DFT results

Cu4AlGa3O8 [P1] was studied in HSE06, where its calculated lowest direct bandgap equals 1.491 eV.
WInO4 [P-3m1] (-3% biaxial strain in the (10-10) plane, other dimensions held) was studied in r2SCANh, where its calculated lowest direct bandgap equals 4.612 eV.
In4GaAs4P [R3m] was studied in HSE06, where its calculated lowest direct bandgap equals 0.372 eV.
naquite (iron monosilicide) was studied in HSE06, where its calculated lowest direct bandgap equals 1.516 eV. When it is measured, the smallest direct gap is 0.07 eV (cubic FeSi (B20), single crystal, 7 K, spectroscopic ellipsometry).
Within GW (G0W0 from r2SCAN), tetragonal vanadium oxyphosphate (VPO$_5$) [P4$_2$/mbc] is found to have a calculated lowest direct bandgap of 3.982 eV.
Within GLLB-SC, monoclinic CsAlS$_2$ [C2/c] is found to have a calculated lowest direct bandgap of 6.554 eV.
monoclinic Cs$_2$Hg$_2$Te$_3$ [C2/m] was studied in r2SCAN, where its calculated lowest direct bandgap equals 0.444 eV.
Within CAM-B3LYP, orthorhombic Cd$_8$SeTe$_7$ [Fmm2] is found to have a calculated lowest direct bandgap of 3.781 eV.
Within HSE06, orthorhombic Ca$_2$GeAs$_2$ [Cmc2$_1$] (keeping the Ca$_2$GeP$_2$ lattice) is found to have a calculated lowest direct bandgap of 1.043 eV.
Ba6HfZr3O14 [Amm2] was studied in M06, where its calculated lowest direct bandgap equals 5.619 eV.
tetragonal In$_2$Al$_3$As$_4$P [I$\bar{4}$m2] was studied in B1WC, where its calculated lowest direct bandgap equals 1.784 eV.
Within rev-vdW-DF2, monoclinic SiSSe [P2$_1$/c] (uniaxial [001] strain of -1%) is found to have a calculated lowest direct bandgap of 2.583 eV.
Within PBE0, C26H8Br2F14N2O4 [P-1] is found to have a calculated lowest direct bandgap of 3.269 eV.
tetragonal lithium carbodiimide (Li$_2$CN$_2$) [I4/mmm] was studied in HSE06@PBE, where its calculated lowest direct bandgap equals 4.828 eV.
W2MoSe6 [P-6m2] (+1.5% biaxial strain in the (0001) plane) was studied in GW (G0W0 from HSE06), where its calculated lowest direct bandgap equals 1.935 eV.
Within N12-SX, Cd2Pb3SnS6 [P3m1] (on the lattice of Mg2Pb3SnS6) is found to have a calculated lowest direct bandgap of 0.968 eV.